Computed values

DFT (LDA) run on PbBi2SnO6 in #146, Ge_Bi defect (site 2 of 2), 1 in 8 finished: mean dopant–neighbour distance over the 6 closest atoms = 1.922 Å, relative change in mean atomic volume = -0.287 %
PBE+rVV10L run on Nb2AsP in Imm2, (010) surface, 6.9 Å film (remark: doubtful: it includes the strain energy of another functional's geometry) finished: surface energy per unit area = 2.6 J m⁻²
PBE+D4 run on Bi3SbTe6 in Cm, sheet, 2 layers finished: computed smallest direct gap = 0.556 eV
revPBE run on Mg2PCl in #187 finished: reciprocal of the direction-averaged inverse hole effective mass = 0.675 m_0
DFT (PBE) run on AuSn4, (001) surface slab, about 10 Å thick finished: average DOS within approximately ±0.2 eV of the Fermi level = 0.475 states/eV per atom
DFT (LDA) run on ReSSe in P-3m1, sheet, 1 layer finished: vacuum work function = 4.5 eV
DFT (PBEsol) run on L12 MnNi3 (111) surface in #221, 8.1 Å film finished: vacuum work function = 5.0 eV
PBE+D3(BJ) run on NbWSSe3 in #156 finished: G_H = 35.37 GPa, Young's modulus (Voigt–Reuss–Hill average) = 87.64 GPa, C11 = 182.1 GPa, C12 = 44.94 GPa, C13 = 11.76 GPa, C33 = 69.25 GPa
EAM (force field) run on WAu in #221 (remark: doubtful: the cell is unstable against strain in DFT) finished: G_H = 79.77 GPa, Young's modulus (Voigt–Reuss–Hill average) = 219.6 GPa
DFT (LDA) run on CoFe (010) surface in #65, 6.0 Å film finished: average DOS within approximately ±0.2 eV of the Fermi level = 0.907 states/eV per atom, DOS spin polarization near E_F = -56.40 %, highest spin magnetic moment among all atomic sites = 2.891 Bohr magnetons
DFT (PBE) run on wurtzite ZnO in P63mc, N substituting for O, 1 in 18 finished: total magnetization of the cell = 0.999 Bohr magnetons, highest spin magnetic moment among all atomic sites = 0.300 Bohr magnetons
WC run on GaAl3B2P6 in #8 finished: computed bandgap = 0.6 eV
DFT (PBE) run on OsS2 in Pnnm, (100) surface, 9.0 Å film finished: vacuum work function = 4.8 eV
HSE06@PBE run on CaCdS2O8 (010) surface in #38, 3.5 Å film finished: computed bandgap = 5.1 eV
PBEsol0 run on copper diphosphide in #14 finished: computed largest energy gap near the Fermi level = 2.197 eV, computed highest occupied to lowest unoccupied eigenvalue gap = 2.197 eV; vs measured: band gap 1.51 eV (optical absorption edge at room temperature)
MACE-MPA-0 (machine-learned potential) run on MgZnSnO4 in #74 finished: volume = 12 Å^3/atom